DFT results

- ScMnSi (space group P-62m), no spin: GGA-PBE volume 14.9 Å³ per atom
- TaVO5 (space group Pm), at 9 GPa: PET-OMAD-S (machine-learned potential) volume 11.2 Å³ per atom [observed: TaVO5 (Pnma) at ambient pressure: volume = 16.19 Å³/atom (diffraction)]
- PdPt3SiGe3 (space group Pm), -1.5% biaxial strain in the (001) plane: r2SCAN meta-GGA volume 15.8 Å³ per atom
- sudburyite (PdSb) (space group P63/mmc), started as P63/mmc: MACE-MPA-0 (machine-learned potential) volume 21.1 Å³ per atom [observed: volume = 20.10 Å³/atom (diffraction)]
- cubic Cu8O2SeS (space group F-43m, cubic), biaxial ε∥ = -1%, (001) plane: PET-OMat-S (machine-learned potential) volume 16.9 Å³ per atom
- tetragonal CeLaFe2Pb2 (space group P4mm, tetragonal): PET-OMat-S (machine-learned potential) volume 25.4 Å³ per atom
- W4S5Te3 (space group P3m1), +2% uniaxial strain along [1-100]: SevenNet-0+D3(BJ) (machine-learned potential) volume 20.1 Å³ per atom
- orthorhombic HfVO4 (space group Pmn21, orthorhombic): GGA-PBEsol volume 12.5 Å³ per atom
- monoclinic Co2PtRuSi4 (space group Pm, monoclinic): GGA-PBEsol volume 12.7 Å³ per atom
- BaAg2TiSe4 (space group I222), -3% biaxial strain in the (010) plane: GGA-PBEsol volume 25.4 Å³ per atom
- rhombohedral SiGe (space group R3m, rhombohedral), biaxial ε∥ = -2%, (11-20) plane: Tersoff (force field) volume 20.7 Å³ per atom
- chalcopyrite silver selenogallate, biaxial ε∥ = -3.6%, (001) plane: r2SCAN meta-GGA volume 24.3 Å³ per atom [observed: unstrained AgGaSe2 (I-42d): volume = 24.26 Å³/atom (diffraction)]
- MoReTe4 (space group C2/m): rev-vdW-DF2 volume 25.4 Å³ per atom
- cubic NdRh3C (space group Pm-3m, cubic): GGA-PBEsol volume 14.5 Å³ per atom
- trigonal GaAlAsSb (space group P3m1, trigonal): GGA-PBEsol volume 25.7 Å³ per atom
- trigonal In2B5AlN8 (space group P3m1, trigonal), biaxial ε∥ = +2%, (0001) plane: MACE-MPA-0 (machine-learned potential) volume 8.8 Å³ per atom
- GeSi5 (space group P2/m): GFN1-xTB (tight binding) volume 22.3 Å³ per atom
- monoclinic CrTiCN (space group Cm, monoclinic), pressurized to 3 GPa: CHGNet 0.3.0 (machine-learned potential) volume 9.1 Å³ per atom
- Ba2SnSi2O8 (space group P4bm): MACE-MPA-0 (machine-learned potential) volume 15.7 Å³ per atom
- Bi2S3 (space group Pnma), +1% uniaxial strain along [010]: PET-MAD-S 1.6+D3(BJ) (machine-learned potential) volume 25.0 Å³ per atom [observed: unstrained Bi2S3 (Pnma): volume = 25.35 Å³/atom (diffraction)]
- cubic PdO (palladous oxide) (space group F-43m, cubic): GGA-PBEsol volume 13.8 Å³ per atom [observed: PdO (P42/mmc): volume = 12.23 Å³/atom (diffraction)]
- TaW2ReS8 (space group Pmm2): PBE+D3(BJ) volume 17.3 Å³ per atom
- fcc cobalt metal: GGA-PBEsol volume 10.4 Å³ per atom [observed: volume = 11.13 Å³/atom (291 K, diffraction)]
- orthorhombic MnFe2CoNi8 (space group Pmm2, orthorhombic): MEAM (force field) volume 11.3 Å³ per atom